Computed values

Cd$_{2}$HfPbO$_{6}$ (space group I4/m) was studied in DFT-PBE, where its electron band mass equals 0.17 mₑ.
ordered In$_{0.5}$Ga$_{0.5}$As (space group P3m1) (under biaxial strain of +0.75% in the (11$\bar{2}$0) plane) was studied in PET-MAD-S 1.6 (machine-learned potential), where its lowest q = 0 optical phonon frequency ν$_{opt}$ (minus sign if imaginary) equals 54.80 cm-1.
Pt4GeSi (space group Pmn21) was studied in SevenNet-0 (machine-learned potential) (remark: doubtful: it relaxed to a cell whose proportions differ from the given one's by over 8%), where its enthalpy of formation equals -0.51 eV/atom.
Within DFT-PBE, LaFeO$_{3}$ (space group R3m) is found to have a volume per atom of 12.4 Å^3/atom. Measurements on LaFeO3 (Pnma) find a volume of 12.14 Å³/atom (275 K, diffraction).
alpha-W was studied in DFT-PBEsol, where its elastic constant C$_{44}$ equals 151.0 GPa, its Poisson's ratio (Hill) equals 0.292, its v$_{L}$ (polycrystal) equals 5.242 km/s, its aggregate shear-wave velocity V$_{S}$ equals 2.839 km/s and its elastic Debye temperature θ$_{D}$ equals 376.9 K. Measurements on W (Im-3m) find a C44 of 160.8 GPa (295 K, ultrasonic interferometry), a Poisson's ratio of 0.27 (298 K, typical handbook value, wrought metal), a longitudinal speed of sound of 5174 m/s, a transverse speed of sound of 2890 m/s, or 2.89 km/s (298 K, annealed) and a Debye temperature of 310 K (bcc, mean value).
Within DFT (r2SCAN), Pb3AsPO8 (space group R3m) (at 4 GPa) is found to have an electron band mass of 0.60 mₑ.
Within GFN1-xTB (tight binding), GeSi7 (space group P-4m2) (-3% biaxial strain in the (001) plane) is found to have a volume per atom of 21.6 Å^3/atom.
LuScAuGa (space group F$\bar{4}$3m) was studied in DFT-PBE, where its volume per atom equals 20.8 Å^3/atom.
2H-SiC was studied in PET-MAD-S 1.6 (machine-learned potential), where its total-energy difference E − E_Pm equals -991.6 meV atom⁻¹.
Within DFT-PBE, PbSi$_{4}$Ge$_{5}$ (space group I$\bar{4}$m2) (under biaxial strain of -2% in the (001) plane) is found to have a volume per atom of 23.3 Å^3/atom.
Mn$_{3}$Fe$_{3}$Sn$_{2}$ (space group P$\bar{6}$m2) was studied in DFT-PBEsol, where its enthalpy of formation equals 0.06 eV/atom.
zinc-blende CdTe (space group F-43m) (+1% uniaxial strain along [111], other dimensions held) was studied in r2SCAN+D3(BJ), where its calculated band gap E$_{g}$ equals 1.19 eV. Experiment gives unstrained CdTe (F-43m) a band gap of 1.47 eV (300 K).
double perovskite Ba$_{2}$YNbO$_{6}$ was studied in DFT-PBE, where its lattice parameter a equals 8.520 Å, its volumetric mass density equals 5.933 g/cm3 and its mean distance to the closest neighbouring atom equals 2.235 Å. In experiments on it, a = 8.436 Å and the density is 6.11 g/cm³.
2H-AlN was studied in DFT-PBE, where its calculated minimum vertical band gap equals 4.177 eV. Experimentally, it has a band gap of 6.2 eV (wurtzite, 298 K).
Within MACE-MPA-0 (machine-learned potential), SrAg$_{4}$CaO$_{4}$ (space group C2) is found to have a lowest q = 0 optical phonon frequency ν$_{opt}$ (minus sign if imaginary) of 40.65 cm-1.
hexagonal-diamond Ge (space group P6$_{3}$/mmc) (uniaxial strain ∥ [11$\bar{2}$0]: -1%) was studied in GFN1-xTB (tight binding), where its volume per atom equals 24.2 Å^3/atom. Experimentally, unstrained Ge (Fd-3m) has a volume of 22.64 Å³/atom (298 K, diffraction).
Within DFT (r2SCAN), Ir2Co3 (space group Immm) is found to have a net magnetic moment μ of 1.24 μB/atom.
Within LAK, FePtNi$_{2}$ (space group Pmma) (under biaxial strain of +1.5% in the (100) plane) is found to have a net magnetic moment μ of 1.34 μB/atom.
ordered Ta$_{0.5}$Nb$_{0.5}$P (space group P$\bar{6}$) was studied in DFT-PBEsol (remark: doubtful), where its density of states within about 0.4 eV of the Fermi energy equals 0.367 states/eV per atom.
Within DFT-PBE, LaLuAl2O6 (space group I-42m) is found to have a directional harmonic mean hole mass ⟨1/m$_{h}$*⟩⁻¹ of 1.039 mₑ.
L12 ScPt$_{3}$ (space group Pm$\bar{3}$m) was studied in AM05 (remark: doubtful), where its mean Fermi velocity ⟨v$_{F}$⟩ equals 3.930 10⁵ m/s.
Pt$_{3}$Pd$_{5}$ (space group Cmm2) (under biaxial strain of +2% in the (001) plane) was studied in MACE-MPA-0 (machine-learned potential), where its elastic strain energy equals 11.28 meV atom⁻¹ and its average of the two in-plane principal stresses (tension taken as positive) equals 5.747 GPa.
ScBa2TaO6 (space group P4/mmm) (P4/mmm order with 67% unlike pairs) was studied in DFT (r2SCAN), where its enthalpy of formation equals -3.51 eV/atom.
CoNiSi$_{4}$ (space group R$\bar{3}$m) (uniaxial strain ∥ [0001]: +1.5%) was studied in PBE+D2, where its calculated band gap E$_{g}$ equals 0.00 eV.
Within DFT-PBE, TiMoN (space group P3m1) (remark: doubtful: it includes the strain energy of another functional's geometry) is found to have an enthalpy of formation of -0.82 eV/atom.
Within DFT (LDA), BaSrZr$_{2}$O$_{6}$ (space group P4/mmm) (remark: doubtful: it includes the strain energy of another functional's geometry) is found to have an enthalpy of formation of -3.65 eV/atom.
pilsenite (Bi4Te3) (space group R-3m) (+3% biaxial strain in the (0001) plane) was studied in DFT-PBE, where its volume per atom equals 36.8 Å^3/atom. In the lab, unstrained Bi4Te3 (R-3m) shows a volume of 34.22 Å³/atom (diffraction).
Ni6As2P (space group P-6) (+0.75% biaxial strain in the (0001) plane) was studied in r2SCAN+rVV10, where its average of the two in-plane principal stresses (tension taken as positive) equals 1.647 GPa.
Sn$_{3}$Pb$_{3}$Si$_{2}$ (space group P3m1) was studied in DFT (r2SCAN), where its volume per atom equals 33.7 Å^3/atom.
Ti$_{2}$V$_{2}$Si$_{3}$Ge (space group Pm) (uniaxial strain ∥ [010]: -1%) was studied in DFT-PBE, where its density of states within about 0.2 eV of the Fermi energy equals 0.709 states/eV per atom, its elastic strain energy equals 0.759 meV atom⁻¹ and its stress along the uniaxial loading direction (positive for tension) equals -1.689 GPa.
Within RPBE, RbAu$_{3}$S$_{2}$ (space group C2/m) (remark: doubtful) is found to have a directional harmonic mean hole mass ⟨1/m$_{h}$*⟩⁻¹ of 1.443 mₑ.
Within DFT-PBEsol, CaLu2ZrCu4 (space group R-3m) (+0.75% uniaxial strain along [0001]) is found to have a density of states within about 0.2 eV of the Fermi energy of 0.761 states/eV per atom.